{"compound": "Co2NiSi6 (100) surface", "space_group": "Immm, #71", "system": "3.8 Å thick film", "method": "PBE", "D(E) averaged from about 0.2 eV below to about 0.2 eV above E_F [states/eV per atom]": 0.527}
{"compound": "As4CdSY4 (11-20) surface", "space_group": "R3m, #160", "system": "9.0 Å thick film", "method": "LDA", "remark": "doubtful: it includes the strain energy of another functional's geometry", "surface formation energy [J/m2]": 0.73}
{"compound": "PbCdI4", "space_group": "P2/m", "method": "HSE06", "theoretical direct gap E_g,dir [eV]": 3.355}
{"compound": "Co2Si2TaTi", "space_group": "Pmn21, #31", "method": "PBEsol", "D(E) averaged from about 0.4 eV below to about 0.4 eV above E_F [states/eV per atom]": 0.642}
{"compound": "Au4Ge3Sc4Sn", "space_group": "P-43m, #215", "method": "HSE06", "remark": "doubtful: it includes the strain energy of another functional's geometry", "mixing energy relative to ScAuSn and ScAuGe in the F-43m structure [meV per atom]": 12.09}
{"compound": "Ge2O8SiSn", "space_group": "C2/m, #12", "system": "neutral oxygen vacancy (next to 2 Ge and 1 Sn), 36 atoms per supercell", "method": "LDA", "average nearest-neighbor outward relaxation at the defect site [Å]": -0.129, "largest displacement magnitude among host-lattice atoms [Å]": 0.525}
{"compound": "orthorhombic GePd (001) surface", "system": "6.3 Å thick film", "method": "PBE", "surface formation energy [J/m2]": 1.15}
{"compound": "MoSe2Te2W", "space_group": "P-6m2, #187", "system": "neutral selenium vacancy, 24 atoms per supercell", "method": "optB88-vdW", "theoretical width of the largest electronic gap close to E_F [eV]": 0.237, "theoretical occupied-unoccupied gap [eV]": 0.237}
{"compound": "LaNi2Ge2", "space_group": "Fmmm", "method": "PBEsol", "remark": "doubtful", "D(E) averaged from about 0.4 eV below to about 0.4 eV above E_F [states/eV per atom]": 0.745}
{"compound": "2H-MoSe2", "system": "molybdenum-site tungsten, site fraction 1/8", "method": "PET-OMat-S+D3(BJ) (machine-learned potential)", "substitution energy [eV]": 0.39}
{"compound": "WMoSe4", "space_group": "Pmma", "experiment": "WMoSe4 (alloy, P63/mmc): smallest direct gap 1.6 eV (80 K, reflectance)", "method": "HSE06@PBE", "theoretical direct gap E_g,dir [eV]": 1.472}
{"compound": "BaS2 (010) surface", "space_group": "C2/c, #15", "system": "9.6 Å thick film", "method": "PBE+D4", "E_vac − E_CBM [eV]": 2.73}